Calculated properties

In the lab, Na2AgSb (Cmcm) shows a volume of 26.50 Å³/atom (diffraction). When Na$_{2}$AgSb (space group Cmcm) is calculated with r2SCAN, the cell volume per atom is 26.2 Å^3/atom.
We ran r2SCAN with the coupling to phonons on Ca2Ru5Ga9 (space group I4/mmm) and found that its γ (r2SCAN, with SOC correction if any) is 10.71 mJ/(mol K²).
When Ca2InTaO6 (space group P21/c) is calculated with r2SCANh, the E$_{form}$ is -2.99 eV per atom.
We ran r2SCAN on Er$_{3}$RhZn$_{2}$ (space group P$\bar{3}$m1) and found that its modulus of elasticity in shear is 39 GPa and its elastic modulus is 101 GPa.
We ran r2SCAN+rVV10, harmonic on LiCuGa2Te4 (space group I-4) and found that its ω$_{min}$ at cell-doubling q-points (r2SCAN, negative if imaginary) is 39 cm⁻¹, its r2SCAN wavenumber of the highest optical mode at Γ excluding the non-analytical term is 363 cm⁻¹, its lowest Γ-point optical phonon frequency (r2SCAN, negative if imaginary) is 53 cm⁻¹, its average phonon frequency (r2SCAN) is 154 cm⁻¹, its zero-point energy (ZPE) calculated with r2SCAN is 28.7 meV/atom and its ratio of the frequencies just above and just below the lowest phonon gap in r2SCAN (1 for a gapless spectrum) is 1.06.
When BiSc3Te2 (space group Immm) is calculated with r2SCAN, quasi-harmonic to first order, the direction-averaged linear expansion coefficient α$_{L}$(300 K) computed with the r2SCAN functional is 14.3 10⁻⁶/K, the r2SCAN average linear TEC in the range 300–1000 K is 15.0 10⁻⁶/K, the average Grüneisen parameter at 300 K (r2SCAN) is 1.751 and the thermal pressure coefficient αK_T at 300 K calculated with r²SCAN is 2.72 MPa/K.
We ran r2SCAN on InZr$_{2}$Se$_{4}$ (space group P2/m) and found that its ρ is 5.09 g/cm3, its energy above the convex hull of competing phases is 27 meV/atom, its cohesive energy is 4.74 eV per atom and its total density of states (TDOS) at E$_{F}$ is 0.37 per eV per atom.
We ran r2SCAN+rVV10 on Ce$_{2}$ZnAs$_{4}$ (space group Cmm2) (remark: the magnetic order is undecided) and found that its largest atom-resolved magnetic moment is 0.83 μB, its saturation magnetisation μ_0M_s is 0.00 T, its magnitude of the spin polarization at the Fermi level is 1 % and its ferromagnetic stabilization energy relative to the lowest competing magnetic order is -1 meV per magnetic atom.